Computed values

We ran HSE06@PBE on cassiterite (SnO<sub>2</sub>) and found that its theoretical smallest direct gap is 2.385 eV. Experiment gives SnO2 (P42/mnm) a band gap of 3.6 eV (300 K, optical).
When a sheet of SnSiS2Se2 [Pm] (1 layer) is calculated with HSE, the theoretical smallest direct gap is 1.422 eV.
When SnS<sub>2</sub> [Fd-3m] is calculated with HSE06@PBE, the theoretical smallest direct gap is 2.151 eV. In experiments on SnS2 (CdI2 type, P-3m1), the smallest direct gap is 2.88 eV (single crystal, forbidden direct transitions, optical absorption).
When a (110)-oriented NaC surface [I4<sub>1</sub>/acd] (7.2 Å film) is calculated with HSE06@PBE, the theoretical smallest direct gap is 4.586 eV.
We ran HSE06@PBE on a (10-10)-oriented α-NaS surface (4.4 Å film) and found that its theoretical smallest direct gap is 2.467 eV.
When a (11-20)-oriented MgBe<sub>2</sub>As<sub>2</sub> surface [P-3m1] (15.1 Å film) is calculated with HSE06@PBE, the theoretical smallest direct gap is 1.248 eV.
We ran HSE06@PBE on a (11-20)-oriented ferroelectric LiNbO<sub>3</sub> surface [R3c] (7.8 Å film) and found that its theoretical smallest direct gap is 4.919 eV. In the lab, bulk LiNbO3 (R3c) shows a smallest direct gap of 3.8 eV (single crystal, optical absorption).
When a (110)-oriented CuTlSe<sub>2</sub> surface [I-42d] (6.2 Å film) is calculated with GGA-PBE, the theoretical smallest direct gap is 0.276 eV.
When Al<sub>2</sub>PAs [P3m1] is calculated with HSE, the theoretical smallest direct gap is 2.627 eV.
We ran HSE06@PBE on an ultrathin sheet of Sb<sub>6</sub>SSe<sub>4</sub>Te<sub>4</sub> [Cm] (2 layers) and found that its theoretical smallest direct gap is 0.723 eV.
We ran DFT-LDA on an ultrathin sheet of MoSeTe [Pmma] (1 layer) and found that its theoretical smallest direct gap is 1.203 eV.
We ran RPBE on a (11-20)-oriented Li<sub>2</sub>ClI surface [R-3m] (8.0 Å film) and found that its theoretical smallest direct gap is 4.194 eV.
When a (10-10)-oriented wurtzite GaSb surface [P6<sub>3</sub>mc] (7.5 Å film) is calculated with GGA-PBEsol, the theoretical smallest direct gap is 0.657 eV. Measurements on GaSb (P63mc) find a band gap of 0.84 eV (nanostructure, monochromated valence EELS onset).
We ran GGA-PBE on a (100)-oriented t-HfO<sub>2</sub> surface (10.8 Å film) (remark: doubtful: the cells may differ in a second way, such as a distortion that only some of them made, so their differences needn't come from the stated change) and found that its theoretical smallest direct gap is 3.960 eV. As measured, bulk HfO2 (monoclinic, P21/c) has a smallest direct gap of 5.61 eV (powder, 300 K, diffuse reflectance).
We ran GLLB-SC on Nb<sub>2</sub>O<sub>5</sub> [Pmmn] and found that its theoretical smallest direct gap is 5.056 eV. In the lab, Nb2O5 (orthorhombic, Pbam) shows a band gap of 3.5 eV.
We ran PBEsol+D3 on a (11-20)-oriented InGaP<sub>2</sub> surface [P3m1] (8.0 Å film) and found that its theoretical smallest direct gap is 1.787 eV. When bulk InGaP2 (alloy, F-43m) is measured, the band gap is 1.9 eV (295 K).